Computed values

Crystal & Symmetry & System & Functional & Volume per atom [Å³/atom] & experiment \\
\hline
MgZn2SeTe2 & Imm2 & - & PET-OMat-S+D3(BJ) (machine-learned potential) & 27.6 & - \\
FePd$_{6}$Au & P4/mmm & - & DFT (PBE) & 15.4 & - \\
Hf$_{6}$AlSiC$_{4}$ & P-6m2 & - & DFT (PBEsol) & 14.6 & - \\
ScGaAl2N4 & P4mm & -2% uniaxial strain along [100] & DFT (PBEsol) & 9.4 & - \\
Ti$_{5}$Ge$_{3}$ & P6$_{3}$/mcm & under biaxial strain of -2% in the (11-20) plane & MACE-MPA-0 (machine-learned potential) & 15.8 & unstrained Ti5Ge3 (P63/mcm): volume = 16.06 Å³/atom (diffraction) \\
defect chalcopyrite cadmium thioaluminate & I-4 & pressurized to 6 GPa & MACE-MPA-0 (machine-learned potential) & 20.8 & CdAl2S4 (I-4) at ambient pressure: volume = 22.82 Å³/atom (diffraction) \\
ZrSiTe & P4/nmm & - & PET-OMat-S (machine-learned potential) & 23.4 & volume = 21.58 Å³/atom (diffraction) \\
GeBi$_{2}$Se$_{2}$Te$_{2}$ & R-3m & - & DFT (PBEsol) & 27.5 & - \\